How well do first-principles methods describe C6HF3N4 (P212121)?

### Volume
| source | value | notes |
|---|---|---|
| r²SCAN+rVV10 | 12.39 Å³/atom | calculated |
| experiment | 13.06 Å³/atom | 110 K, diffraction |